Calculated properties

formula; space group; functional; volume [Å³ per atom]; experimental value
Mg2TiGeO6; R3, rhombohedral; MACE-MPA-0 (machine-learned potential); 10.4; -
Sr2CdSi2O7; P-421m, tetragonal; LAK; 15.1; -
W2MoSi6; Fmmm, orthorhombic; PET-MAD-S 1.6 (machine-learned potential); 13.3; -
Cd2HgZn2S5; R3m, rhombohedral; PBEsol; 22.5; -
HfZr2TiO8; I-4, tetragonal; PBEsol; 10.8; -
InGa2PSb2; Cm, monoclinic; r²SCAN; 27.6; -
ZrSi7C8; P3m1, trigonal; PBE; 11.2; -
germanium; -; PBE; 24.1; volume = 22.63 Å³/atom (diffraction)
YIn3N4; Pm-3m, cubic; PBEsol; 13.1; -
TaAl; R-3m, rhombohedral; PBE; 17.3; -
WRuO4; P-421m, tetragonal; PBEsol; 10.7; -
InBi; F-43m; PET-MAD-S 1.6 (machine-learned potential); 38.4; InBi (P4/nmm): volume = 29.88 Å³/atom (diffraction)